Computed values

Within PBEsol+D3, CdIn4P4S (No. 160) (+2% (0001) biaxial strain) is found to have a calculated minimum direct band gap of 0.456 eV.

Within GW (G₀W₀@r2SCAN), alpha-tetrafluoromethane is found to have a calculated minimum direct band gap of 14.68 eV.

Within DFT (LDA), AlNaSe2 (No. 164) is found to have a calculated minimum direct band gap of 2.294 eV.

Within r2SCAN+D3(BJ), Sb2Se2Te (No. 166) (+2% [11-20] uniaxial strain, lateral dimensions fixed) is found to have a calculated minimum direct band gap of 0.574 eV.

Within DD-RSH-CAM, Ca3Ga2O6 (I4/mmm) is found to have a calculated minimum direct band gap of 5.546 eV and a median photon energy hν for optical transitions of 12.02 eV.

coesite (silicon dioxide) (No. 15) (+0.8% (010) biaxial strain) was studied in GW (G₀W₀@r2SCAN), where its calculated minimum direct band gap equals 9.057 eV. Experimentally, unstrained SiO2 (P42/mnm) has an optical gap of 8.75 eV (single crystal, 290 K, optical absorption threshold).

AgVO3 (C2/m) was studied in PBE0, where its calculated minimum direct band gap equals 3.710 eV and its median photon energy hν for optical transitions equals 7.616 eV.

Ag2Se3SnTeZn (No. 8) was studied in HSE12, where its calculated minimum direct band gap equals 0.911 eV.

MgB4 (Pnma) (+3.6% biaxial strain in the (001) plane) was studied in r2SCANh, where its calculated minimum direct band gap equals 0.889 eV.

AsO6Y3 (No. 148) was studied in DFT-PBEsol, where its calculated minimum direct band gap equals 2.862 eV.

C4HfSiTi2 (No. 156) was studied in DFT-HSE06, where its calculated minimum direct band gap equals 1.606 eV.

C2H4O2SSe (Pc) (at 1.5 GPa) was studied in RS-DDH, where its calculated minimum direct band gap equals 5.586 eV.

Within evGW0@r2SCAN, CsO4Rb2Re (No. 82) is found to have a calculated minimum direct band gap of 4.917 eV.

Ga3InSe4 (No. 160) was studied in rev-vdW-DF2, where its calculated minimum direct band gap equals 0.329 eV.

PS3Sn (No. 148) was studied in TPSSh, where its calculated minimum direct band gap equals 2.394 eV.

Cu2GeHgS2Te2 (No. 5) (in the Cu2HgSnS2Te2 lattice) was studied in DFT-HSE06, where its calculated minimum direct band gap equals 0.502 eV.

Within evGW@r2SCAN, InAlO3 (R3c) (-1.5% biaxial strain in the (0001) plane) is found to have a calculated minimum direct band gap of 5.116 eV.

RbYbSe2 (R-3m) (+1% biaxial strain in the (0001) plane, other dimensions held) was studied in CAM-B3LYP (remark: 4f levels left out), where its calculated minimum direct band gap equals 6.290 eV.

Within DFT-HSE06, GaHg2NaS4 (No. 121) is found to have a calculated minimum direct band gap of 1.755 eV.

cesium calcium iodide (No. 63) was studied in PBEsol0, where its calculated minimum direct band gap equals 5.295 eV.

Within r2SCAN+D3(BJ), lithium uranate (No. 65) is found to have a calculated minimum direct band gap of 2.195 eV.

BrCINPSr2 (No. 6) (in the Ba2CPNIBr lattice) was studied in DFT-HSE06, where its calculated minimum direct band gap equals 3.601 eV.

C34H44 (P-1) (at 1 GPa) was studied in HSE06+D3, where its calculated minimum direct band gap equals 2.147 eV and its hole eff. mass (directional harmonic avg.) equals 5.521 m_e.

rock salt potassium bromide (No. 225) (uniaxial strain ε = -1.5% along [111]) was studied in DFT-HSE06, where its calculated minimum direct band gap equals 5.523 eV. When unstrained KBr (Fm-3m) is measured, the band gap is 7.6 eV.

Within HSE06+D3, SiH3F (P21/c) is found to have a calculated minimum direct band gap of 7.665 eV and a hole eff. mass (directional harmonic avg.) of 2.316 m_e.

Within r2SCANh, Sr2HFBr2 (P-4m2) is found to have a calculated minimum direct band gap of 5.335 eV.

cyclohexasulfur (sulphur) (pressure: 1 GPa) was studied in HSE06+D3, where its calculated minimum direct band gap equals 3.305 eV.

Cl6LuNa3 (No. 146) was studied in r2SCAN0, where its calculated minimum direct band gap equals 7.954 eV.

Pb3Se9SrTa2 (No. 164) was studied in evGW@r2SCAN, where its calculated minimum direct band gap equals 0.857 eV.

Within AM05, Mg8SSe7 (No. 156) is found to have a calculated minimum direct band gap of 2.841 eV.

Within DD-r2SCANH, KInSe2 (I-42d) is found to have a calculated minimum direct band gap of 2.953 eV. As measured, KInSe2 (C2/c) has a band gap of 2.71 eV (film, UV/visible spectroscopy).

Within MS-B86bl, ZrSnSi2O8 (I-4) (-3% biaxial strain in the (001) plane) is found to have a calculated minimum direct band gap of 3.501 eV.